Simulation summary

| Compound | Symmetry | Case | Method | Result | measured |
|---|---|---|---|---|---|
| LaRuSn | No. 129 | - | r2SCAN meta-GGA | ρ 7.84 g/cm³; cohesive energy per atom 5.09 eV/atom; DOS at the Fermi level 1.11 per eV per atom | - |
| Li4ZnBeO4 | No. 23 | - | r2SCAN meta-GGA | formation energy from the elements -2.03 eV/atom | - |
| CsCoSn4 | I4/mcm | (001) surface, no spin | GGA-PBE | surface formation energy 0.21 J/m² | - |
| C16 Zr2Fe | - | - | GGA-PBE | mean atomic volume 18.7 Å³/atom | volume 19.01 Å³/atom (diffraction) |
| Sr–VO pair (threefold O site) in HfO2 at Δμ(O) = −3.9 eV | - | - | VASP (PBEsol, Makov-Payne) | optical trap energy of the first electron 1.95 eV; correlation energy U of the defect center 0.812 eV; E_bind 1.79 eV | - |
| Cu3Pt layer on the (111) face of copper held at 150 °C | - | - | Our DFT code (PBE) | energy of the most favorable exchange with the second layer 0.21 eV; adsorption energy per adsorbed CO -1.37 eV; wavenumber of the C–O stretching vibration of CO adsorbed atop 2047 cm⁻¹ | - |
| UMg2Ru2 | No. 139 | - | r2SCAN meta-GGA | net spin moment 0.00 Bohr magnetons per atom | - |
| tetragonal YC2 | I4/mmm | - | GGA-PBE | net spin moment 0.00 Bohr magnetons per atom | - |